How well do first-principles methods describe skutterudite CeFe4P12?

Electronic dielectric constant. Calculations give 17.4 with r2SCAN shifted to the HSE06 gap and 22.56 with DFT-r2SCAN. Measurements give 31 (filled skutterudite, cubic, single crystal, infrared reflectance with Kramers-Kronig analysis) and 32 (filled skutterudite, cubic, single crystal, infrared reflectance with Kramers-Kronig analysis).